Computed values

PET-OMAD-S (machine-learned potential) gives Mo6SbTe8 in R-3 a polycrystalline shear modulus in the Voigt-Reuss-Hill approximation of 19.57 GPa, an aggregate Young's modulus Y (VRH) of 52.41 GPa, a C11 of 69.55 GPa, a C12 of 38.26 GPa, a C13 of 34.34 GPa and a C33 of 163.3 GPa.

EAM (force field) gives CuFe in R-3m a polycrystalline shear modulus in the Voigt-Reuss-Hill approximation of 34.55 GPa, an aggregate Young's modulus Y (VRH) of 95.44 GPa, a C11 of 216.2 GPa, a C12 of 101.4 GPa, a C13 of 81.32 GPa and a C33 of 242.7 GPa.

Stillinger-Weber (force field) predicts that CdZnSe2 in P3m1 has a polycrystalline shear modulus in the Voigt-Reuss-Hill approximation of 30.08 GPa, an aggregate Young's modulus Y (VRH) of 77.37 GPa, a C11 of 112.2 GPa, a C12 of 43.29 GPa, a C13 of 34.61 GPa and a C33 of 95.79 GPa.

PET-OMAD-S (machine-learned potential) predicts that Nb6PtAl in Pm-3 has a polycrystalline shear modulus in the Voigt-Reuss-Hill approximation of 63.61 GPa, an aggregate Young's modulus Y (VRH) of 168.8 GPa, a C11 of 289.1 GPa, a C12 of 99.50 GPa, a C44 of 48.44 GPa and a ν_VRH of 0.327.

PBEsol gives In2AlSb2As in P3m1 a polycrystalline shear modulus in the Voigt-Reuss-Hill approximation of 23.93 GPa, an aggregate Young's modulus Y (VRH) of 61.86 GPa, a C11 of 85.80 GPa, a C12 of 34.61 GPa, a C13 of 28.34 GPa and a C33 of 93.47 GPa.

PET-OMat-S (machine-learned potential) predicts that Ni4NbGe3 in Pm has a polycrystalline shear modulus in the Voigt-Reuss-Hill approximation of 32.93 GPa and an aggregate Young's modulus Y (VRH) of 91.72 GPa.

MACE-MPA-0 (machine-learned potential) gives L12 Ni3Mn in Pm-3m a polycrystalline shear modulus in the Voigt-Reuss-Hill approximation of 99.79 GPa, an aggregate Young's modulus Y (VRH) of 255.0 GPa, a C11 of 285.9 GPa, a C12 of 144.1 GPa, a C44 of 125.5 GPa and a ν_VRH of 0.278.

rigid-ion Morse (force field) predicts that MnGeO3 in R3c (remark: doubtful) has a polycrystalline shear modulus in the Voigt-Reuss-Hill approximation of 114.5 GPa, an aggregate Young's modulus Y (VRH) of 290.9 GPa, a ν_VRH of 0.270, a polycrystalline longitudinal sound velocity of 7.881 km s⁻¹, an aggregate shear-wave velocity VS of 4.422 km s⁻¹ and a θD^el of 681.0 K. As measured, MnGeO3 (ilmenite structure, R-3) has a longitudinal speed of sound of 6.96 km/s (polycrystal) and a transverse speed of sound of 3.61 km/s (polycrystal). As measured, MnGeO3 (orthopyroxene (enstatite type), Pbca) has a Debye temperature of 230 K (calorimetric, from heat capacity between 15.6 and 29 K).

PET-OMat-S (machine-learned potential) predicts that Na2Be3S4 in P-6m2 has a polycrystalline shear modulus in the Voigt-Reuss-Hill approximation of 18.94 GPa, an aggregate Young's modulus Y (VRH) of 48.57 GPa, a C11 of 118.6 GPa, a C12 of 39.17 GPa, a C13 of 7.96 GPa and a C33 of 42.31 GPa.

MACE-MPA-0 (machine-learned potential) predicts that CsMn2B2 in I4/mmm has a polycrystalline shear modulus in the Voigt-Reuss-Hill approximation of 26.01 GPa, an aggregate Young's modulus Y (VRH) of 63.97 GPa, a C11 of 118.3 GPa, a C12 of 0.17 GPa, a C13 of 9.49 GPa and a C33 of 82.89 GPa.

MACE-MPA-0 (machine-learned potential) gives Mn3Co6Ga2Si in P-3m1 a polycrystalline shear modulus in the Voigt-Reuss-Hill approximation of 98.66 GPa, an aggregate Young's modulus Y (VRH) of 250.6 GPa, a C11 of 347.7 GPa, a C12 of 114.3 GPa, a C13 of 81.97 GPa and a C33 of 381.3 GPa.

PBE gives ordered Cd0.5Hg0.5S0.5Te0.5 in R3m (remark: doubtful) a polycrystalline shear modulus in the Voigt-Reuss-Hill approximation of 12.41 GPa, an aggregate Young's modulus Y (VRH) of 33.70 GPa, a C11 of 58.67 GPa, a C12 of 30.39 GPa, a C13 of 26.88 GPa and a C33 of 69.72 GPa.

PET-OMat-S (machine-learned potential) predicts that Cd2ZnSeTe2 in Imm2 has a polycrystalline shear modulus in the Voigt-Reuss-Hill approximation of 16.66 GPa, an aggregate Young's modulus Y (VRH) of 43.90 GPa, a ν_VRH of 0.318, a polycrystalline longitudinal sound velocity of 3.386 km s⁻¹, an aggregate shear-wave velocity VS of 1.750 km s⁻¹ and a θD^el of 184.2 K.

MACE-MPA-0 (machine-learned potential) predicts that LaScAl2O6 in P4/mmm has a polycrystalline shear modulus in the Voigt-Reuss-Hill approximation of 104.3 GPa, an aggregate Young's modulus Y (VRH) of 266.4 GPa, a C11 of 325.3 GPa, a C12 of 145.9 GPa, a C13 of 124.2 GPa and a C33 of 352.0 GPa.

MACE-MPA-0 (machine-learned potential) gives InSc2AlSe6 in R3 a polycrystalline shear modulus in the Voigt-Reuss-Hill approximation of 22.94 GPa, an aggregate Young's modulus Y (VRH) of 61.10 GPa, a C11 of 94.35 GPa, a C12 of 48.67 GPa, a C13 of 42.47 GPa and a C33 of 89.89 GPa.

LDA predicts that Mg2HgPAs in P3m1 has a polycrystalline shear modulus in the Voigt-Reuss-Hill approximation of 25.93 GPa, an aggregate Young's modulus Y (VRH) of 68.81 GPa, a C11 of 106.9 GPa, a C12 of 62.07 GPa, a C13 of 39.31 GPa and a C33 of 103.4 GPa.

MACE-MPA-0 (machine-learned potential) predicts that Li4H3O3I in P21/m has a polycrystalline shear modulus in the Voigt-Reuss-Hill approximation of 7.98 GPa, an aggregate Young's modulus Y (VRH) of 21.01 GPa, a ν_VRH of 0.316, a polycrystalline longitudinal sound velocity of 3.713 km s⁻¹, an aggregate shear-wave velocity VS of 1.925 km s⁻¹ and a θD^el of 263.6 K.

MACE-MPA-0 (machine-learned potential) predicts that MgSiO3 in Cm has a polycrystalline shear modulus in the Voigt-Reuss-Hill approximation of 33.69 GPa, an aggregate Young's modulus Y (VRH) of 88.76 GPa, a ν_VRH of 0.317, a polycrystalline longitudinal sound velocity of 6.419 km s⁻¹, an aggregate shear-wave velocity VS of 3.321 km s⁻¹ and a θD^el of 499.0 K. In the lab, MgSiO3 (Pbca) shows a Debye temperature of 732 K (single crystal, from elastic constants, mean sound speed from measured single-crystal elastic constants). In the lab, MgSiO3 (bridgmanite (perovskite)) shows a shear modulus of 175 GPa (polycrystal, 298 K, Brillouin scattering). In the lab, MgSiO3 (bridgmanite, Pnma) shows a longitudinal speed of sound of 10.94 km/s. In the lab, MgSiO3 (enstatite, Pbca) shows a Poisson's ratio of 0.22. In the lab, MgSiO3 (perovskite, Pnma) shows a transverse speed of sound of 6.69 km/s (298 K). In the lab, MgSiO3 (phase not stated) shows a Young's modulus of 90 GPa (ceramic).

MACE-MPA-0 (machine-learned potential) gives YNbO4 in Cmmm a polycrystalline shear modulus in the Voigt-Reuss-Hill approximation of 68.54 GPa and an aggregate Young's modulus Y (VRH) of 180.0 GPa.

MEAM (force field) gives hcp Pd in P63/mmc a polycrystalline shear modulus in the Voigt-Reuss-Hill approximation of 52.82 GPa, an aggregate Young's modulus Y (VRH) of 145.3 GPa, a C11 of 283.4 GPa, a C12 of 169.7 GPa, a C13 of 139.8 GPa and a C33 of 287.4 GPa. In experiments on Pd (Fm-3m), the Young's modulus is 112 GPa (in tension). In experiments on Pd (fcc, Fm-3m), the shear modulus is 50 GPa (298 K, annealed).

PET-MAD-S 1.6 (machine-learned potential) gives VHfSiN in R3m a polycrystalline shear modulus in the Voigt-Reuss-Hill approximation of 80.83 GPa, an aggregate Young's modulus Y (VRH) of 209.6 GPa, a C11 of 240.9 GPa, a C12 of 97.72 GPa, a C13 of 143.2 GPa and a C33 of 338.9 GPa.

CHGNet 0.3.0 (machine-learned potential) gives spinel MgV2O4 in Fd-3m (remark: not the ground state) a polycrystalline shear modulus in the Voigt-Reuss-Hill approximation of 19.72 GPa, an aggregate Young's modulus Y (VRH) of 55.65 GPa, a C11 of 116.0 GPa, a C12 of 98.73 GPa, a C44 of 33.93 GPa and a ν_VRH of 0.411.

PET-OMAD-S (machine-learned potential) predicts that YSc2In3N6 in P3m1 has a polycrystalline shear modulus in the Voigt-Reuss-Hill approximation of 99.85 GPa, an aggregate Young's modulus Y (VRH) of 252.3 GPa, a C11 of 335.2 GPa, a C12 of 112.3 GPa, a C13 of 94.45 GPa and a C33 of 327.4 GPa.

LDA predicts that ordered AlP0.5As0.5 in P3m1 has a polycrystalline shear modulus in the Voigt-Reuss-Hill approximation of 44.13 GPa, an aggregate Young's modulus Y (VRH) of 112.3 GPa, a C11 of 150.0 GPa, a C12 of 53.33 GPa and a C13 of 43.94 GPa.

PBEsol predicts that Ca4P2O in I4/mmm has a polycrystalline shear modulus in the Voigt-Reuss-Hill approximation of 46.88 GPa, an aggregate Young's modulus Y (VRH) of 113.9 GPa, a C11 of 148.9 GPa, a C12 of 21.61 GPa and a C13 of 31.92 GPa.

PBE+D3(BJ) gives ordered InTe0.25Se0.5S0.25 in P3m1 a polycrystalline shear modulus in the Voigt-Reuss-Hill approximation of 13.62 GPa, an aggregate Young's modulus Y (VRH) of 34.85 GPa, a C11 of 59.69 GPa, a C12 of 19.16 GPa and a C13 of 12.67 GPa.

PET-OMat-S (machine-learned potential) gives Ga3Al2P3Sb2 in R3m a polycrystalline shear modulus in the Voigt-Reuss-Hill approximation of 33.75 GPa, an aggregate Young's modulus Y (VRH) of 85.16 GPa, a C11 of 106.0 GPa, a C12 of 34.04 GPa, a C13 of 32.96 GPa and a C33 of 124.9 GPa.

r²SCAN gives ordered GaAs0.75P0.25 in P-43m a polycrystalline shear modulus in the Voigt-Reuss-Hill approximation of 49.79 GPa, an aggregate Young's modulus Y (VRH) of 122.6 GPa, a C11 of 123.4 GPa, a C12 of 52.17 GPa and a C44 of 62.33 GPa.

PBE gives SnSi7 in P-4m2 (on the lattice of GeSi7) a polycrystalline shear modulus in the Voigt-Reuss-Hill approximation of 54.32 GPa, an aggregate Young's modulus Y (VRH) of 138.5 GPa, a C11 of 185.8 GPa, a C12 of 47.08 GPa and a C13 of 75.51 GPa.

MACE-MPA-0 (machine-learned potential) predicts that MnMoSi2 in P21 has a polycrystalline shear modulus in the Voigt-Reuss-Hill approximation of 95.80 GPa and an aggregate Young's modulus Y (VRH) of 239.2 GPa.

MACE-MPA-0 (machine-learned potential) gives NiCu2Be in P4/mmm a polycrystalline shear modulus in the Voigt-Reuss-Hill approximation of 67.02 GPa, an aggregate Young's modulus Y (VRH) of 176.3 GPa, a C11 of 206.7 GPa, a C12 of 156.3 GPa, a C13 of 126.5 GPa and a C33 of 204.2 GPa.

PET-MAD-S 1.6 (machine-learned potential) gives In2AsBi in P-4m2 a polycrystalline shear modulus in the Voigt-Reuss-Hill approximation of 17.62 GPa, an aggregate Young's modulus Y (VRH) of 47.69 GPa, a C11 of 83.27 GPa, a C12 of 51.02 GPa, a C13 of 39.99 GPa and a C33 of 65.85 GPa.